HgCd3Te4 in R3m by PBEsol+D3(BJ) -> calculated band gap E_g 0.24 eV [observed: Cd0.75Hg0.25Te (alloy, F-43m): optical gap 1.03 eV (film, electrodeposited, annealed at 300 C, optical absorption)]
Fe3Ni in R-3m by WC -> average DOS within approximately ±0.2 eV of the Fermi level 0.925 states/eV per atom, mean Fermi speed 3.116 10⁵ m/s, spin polarisation of the electronic states near the Fermi level -45.95 %, largest single-site spin moment (m_max) 2.568 μ_B
Mg2PbF6 in P-31m by DFT-r2SCAN (remark: doubtful) -> electron effective mass m* 0.70 m_0
Hf2S in P6_3/mmc, -2.4% strain along the [1-100] axis, no transverse cell relaxation by SCAN+rVV10 (remark: doubtful) -> average DOS within approximately ±0.2 eV of the Fermi level 0.450 states/eV per atom
GaSb-I, ε_biax = -2.4% in the (001) plane by DFT-HSE06 -> calculated band gap E_g 0.74 eV [observed: unstrained GaSb (zinc blende, F-43m): band gap 0.73 eV (300 K, direct)]
CuHg2AlTe4 in Pmn2_1, uniaxially strained by -1% along [100] by DFT-PBEsol -> volume 30.3 A^3/atom
alpha-NbO2 in I41/a, +0.5% biaxial strain in the (001) plane by DFT-HSE06 -> calculated lowest direct band-gap energy E_dir 1.585 eV, strain energy per atom 0.634 meV atom⁻¹, direction-averaged in-plane stress σ_ip (positive for tension) 1.794 GPa
Ca2OsBiO6 in R-3, ε_biax = -2% in the (0001) plane by optB88-vdW -> largest single-site spin moment (m_max) 1.795 μ_B
C4Cl6 in R-3m, at 4.5 GPa by r²SCANh -> calculated lowest direct band-gap energy E_dir 5.021 eV
PdGe in Cmcm by DFT-r2SCAN -> θ_D from the mean sound velocity 225.1 K [observed: PdGe (orthorhombic MnP-type, Pnma): Debye temperature 299 K (ceramic, calorimetric, low-temperature specific heat fit below 6 K)]
CdCo3O4 in R-3m by PBEsol+DMFT -> largest lasting magnetic moment of any d shell in the paramagnetic regime 2.881 μ_B, maximum short-time (τ = 0) d-shell moment 2.901 μ_B
HgMg2S2Se in P3m1 by DFT-r2SCAN -> calculated band gap E_g 1.10 eV
Ti2Ag in I4/mmm, -2.25% uniaxial strain along [001] by EAM (force field) -> volume 17.9 A^3/atom
Na2IrF6 in P-31m by HISS -> volume 13.4 A^3/atom
D0a NbPt3 by vdW-DF2 -> average DOS within approximately ±0.2 eV of the Fermi level 0.595 states/eV per atom
Hf2Zr6ON in I4/mmm by DFT-PBEsol -> volume 18.1 A^3/atom